- MnTa in P4/nmm, No. 129: r²SCAN max. atomic moment 3.23 μB, magnetization 0.00 T, absolute spin polarisation at the Fermi level 0.00 %, energy advantage of parallel spin alignment over the best alternative arrangement -23 meV per magnetic atom
- Sc3CrC4 in Immm, j: 0.5, double counting: fixed, bands: pbesol, kelvin: 600: PBEsol+DMFT at 600 K with J = 0.5 eV and a fixed double counting magnetic-ion contribution to the states at the poorer edge of the DMFT gap (0 if there is no gap or a wide band sets it) 0.00 %
- ordered Ga0.5Al0.5Te in Cmc21, No. 36: r²SCANh calculated band gap 2.43 eV
- Cu6Mo in P-1, No. 2: r²SCAN volume per atom 12.1 Å^3/atom
- Ni4NaO8 in C2/m, No. 12: r²SCAN (remark: the magnetic order is undecided) max. atomic moment 0.31 μB, magnetization 0.10 T, absolute spin polarisation at the Fermi level 100 %, energy advantage of parallel spin alignment over the best alternative arrangement 3.8 meV per magnetic atom
- YPtAuCd in F-43m: r²SCAN+rVV10 modulus of rigidity 26 GPa, modulus of elasticity 72 GPa
- Mn2Zn3Cd3Lu2Tl3LiS13 in P3m1, No. 156: r²SCAN net magnetic moment μ 0.00 μB per atom
- Y5GeSe5 in C2/m, No. 12: r²SCAN+rVV10 formation energy per atom -2.02 eV atom⁻¹
- MoCoP2 in P63/mmc: r²SCAN formation energy per atom -0.62 eV atom⁻¹
- Sn4Pd3Co2Ti4 in P42/nmc, No. 137, (103) slab: r²SCAN workfunction 4.04 eV
- CaInN in Cmcm: the learned potential PET-MAD, at its own relaxed structure and not DFT's equilibrium volume predicted by a machine-learned interatomic potential 17.96 Å^3/atom, MLFF-predicted E_form after MLFF relaxation -0.741 eV atom⁻¹, ML-potential decomposition energy (negative if stable, all structures relaxed with the same potential) -57 meV per atom
- kröhnkite-type Na2Mn(SO4)2·2H2O: r²SCAN+U volume per atom 10.4 Å^3/atom [experimental value: volume = 10.52 Å³/atom (diffraction)]
- Ni6Bi4O19 in I23, No. 197: r²SCAN net magnetic moment μ 0.07 μB per atom
- CaNi2O5 in Pmmn, No. 59: HSE06 calculated band gap 1.91 eV
- ScZn3AgSe5 in P3m1, No. 156: r²SCAN+rVV10 formation energy per atom -1.00 eV atom⁻¹
- VCuO2 in R-3m, No. 166: r²SCAN+rVV10 calculated density 5.67 g/cc, energy above the convex hull of competing phases 118 meV per atom, crystal binding energy relative to isolated atoms 5.58 eV atom⁻¹
- Ti4Hf3K5Te14 in P-3m1, No. 164: r²SCAN volume per atom 31.2 Å^3/atom
- Co3MnV2 in P-3m1, No. 164, (10-12) slab: r²SCAN+rVV10 surface energy γ 2.87 J/m2
- Sr2Lu2O5 in Pbam, no spin: r²SCAN calculated minimum direct band gap 3.54 eV
- ZnSn2Sb2 in R-3m: r²SCAN+rVV10 formation energy per atom -0.01 eV atom⁻¹
- MnFe3B4 in Pm: r²SCAN max. atomic moment 2.44 μB, magnetization 1.52 T, absolute spin polarisation at the Fermi level 22 %, energy advantage of parallel spin alignment over the best alternative arrangement 10 meV per magnetic atom
- LiCa6Ni3O12 in C2: r²SCAN calculated density 4.06 g/cc, energy above the convex hull of competing phases 72 meV per atom, crystal binding energy relative to isolated atoms 5.09 eV atom⁻¹
- Cd3SeS2 in P-3m1: r²SCAN+rVV10 calculated density 6.38 g/cc, energy above the convex hull of competing phases 52 meV per atom, crystal binding energy relative to isolated atoms 2.85 eV atom⁻¹
- Cu3MgFe8O16 in P-4m2: r²SCAN+U calculated density 5.09 g/cc, energy above the convex hull of competing phases 81 meV per atom
- CuLaSiTe4 in P4/nbm, No. 125: r²SCAN+rVV10 formation energy per atom -0.68 eV atom⁻¹
- InPt2Sb in P-6m2, No. 187: r²SCAN+rVV10 volume per atom 20.1 Å^3/atom
- half-Heusler PtTiGe in F-43m, No. 216: HSE06 calculated band gap 1.63 eV
- Co9WTi2 in P-3m1, No. 164, (20-21) slab: r²SCAN workfunction 5.02 eV
- Mo3S7 in C2: r²SCAN+rVV10 volume per atom 19.5 Å^3/atom
- ZrSi2N4 in Pbam, No. 55: r²SCAN formation energy per atom -1.17 eV atom⁻¹
- Mn4HTe2Br3 in P2221, No. 17: r²SCAN+rVV10 formation energy per atom -0.70 eV atom⁻¹
- Cu2GeSb2S6 in I-42m, No. 121: optB86b-vdW calculated density 3.98 g/cc, energy above the convex hull of competing phases 60 meV per atom